Computed values

1. Ti4V2CN in P-3m1: PET-OMat-S (machine-learned potential) bulk modulus B0 148 GPa
2. Ba2ZrOsO6 in Fm-3m, P = 1.5 GPa: PBEsol mean atomic volume 13.5 Å³ per atom
3. zinc-blende SiGe, biaxial ε∥ = +1.5%, (001) plane: LDA mean atomic volume 21.3 Å³ per atom
4. chalcopyrite zinc tin arsenide: PBEsol (remark: doubtful: it includes the strain energy of another functional's geometry) E_f -0.15 eV/atom; vs expt.: formation enthalpy = -58.6 kJ/mol
5. tetragonal PbTiO3 in P4mm, -0.8% uniaxial strain along [110]: GW (G₀W₀@LDA) computed band gap Eg 3.22 eV
6. NaSb2NbO6 in P4mm: PBE+D3(BJ) effective mass of electrons 0.58 mₑ
7. Ge2BiSbTeSe4 in Cm, biaxial ε∥ = -1.2%, (100) plane: HSE06@PBE computed min. direct gap 0.458 eV
8. Pt3PdSi4 in Pm, lattice parameters set to Pt3NiSi4 values: PBE density of electronic states g(E) within roughly 0.2 eV on either side of the Fermi level 0.230 states/eV per atom
9. LiPbH3 in Pm-3m: PBEsol mean atomic volume 10.5 Å³ per atom
10. GaAl2Sb2As in Imm2, biaxial ε∥ = +1.5%, (001) plane: r2SCAN total energy per atom referenced to zero strain 3.525 meV atom⁻¹, mean in-plane stress (negative in compression) 1.379 GPa
11. SmMn2AlAs in I4mm: PBEsol net magnetization 1.92 Bohr magnetons per atom
12. rutile WO2 in P42/mnm: PBE mean atomic volume 11.3 Å³ per atom; vs expt.: WO2 (P21/c): volume = 11.09 Å³/atom (diffraction)
13. Mg5ZnO6 in Cmmm, at 7.5 GPa: PBEsol lattice parameter along the a axis 4.163 Å, unit-cell edge length b 12.49 Å, lattice parameter c 4.163 Å, theoretical density 4.340 g/cm3, mean NN distance 2.072 Å, shortest Zn–X distance (X in the first shell) 2.081 Å
14. BaCaSn2O6 in P4/mmm: r2SCAN effective mass of electrons 0.22 mₑ
15. MgZnSe2 in P3m1, +1% [1-100] uniaxial strain, lateral dimensions fixed: PBE (remark: without LO-TO splitting) ω_max(Γ) 278 cm^-1
16. In2GaAlO6 in R3, at 4 GPa: HSE06@PBE computed min. direct gap 4.089 eV
17. Ba2PbMoO6 in P4/mmm: revPBE density of electronic states g(E) within roughly 0.2 eV on either side of the Fermi level 0.358 states/eV per atom, spin polarization near the Fermi level 59.96 %, largest local magnetic moment (spin contribution) 0.443 μ_B
18. TiTaO4 in R-3m: CHGNet 0.3.0 (machine-learned potential) softest optical mode frequency at q = 0 (negative if unstable) 65.25 cm^-1
19. TaReSn2S8 in Pmm2: LDA (remark: doubtful: it relaxed to a cell whose proportions differ from the given one's by over 8%) mean atomic volume 19.7 Å³ per atom
20. B2 RuTa in Pm-3m: r2SCAN theoretical density 14.85 g/cm3, mean NN distance 2.736 Å, lattice parameter along the a axis 3.159 Å, mean distance between the tantalum site and the 8 closest atoms 2.736 Å; vs expt.: a = 3.187 Å (diffraction); RuTa (L1_0, P4/mmm): density = 14.83 g/cm³
21. YAlO3 in R-3c: r2SCAN (remark: doubtful: it includes the strain energy of another functional's geometry) E_f -3.68 eV/atom; vs expt.: YAlO3 (perovskite, Pnma): formation enthalpy = -1813.4 kJ/mol (298 K)
22. Bi2AuAlSe5 in P3m1, lattice parameters set to Y2AuAlSe5 values: LDA (remark: doubtful) density of electronic states g(E) within roughly 0.2 eV on either side of the Fermi level 0.164 states/eV per atom
23. MnOsPtGa in R3m: PBE lattice parameter along the a axis 4.322 Å, lattice parameter c 10.62 Å, theoretical density 14.78 g/cm3, mean NN distance 2.639 Å, shortest Os–X distance (X in the first shell) 2.634 Å, distance from osmium to the furthest atom in its first coordination sphere 2.672 Å
24. AgCuAs2Se2 in Pmn2_1, lattice parameters set to AgCuAs2S2 values: PBE density of electronic states g(E) within roughly 0.4 eV on either side of the Fermi level 0.145 states/eV per atom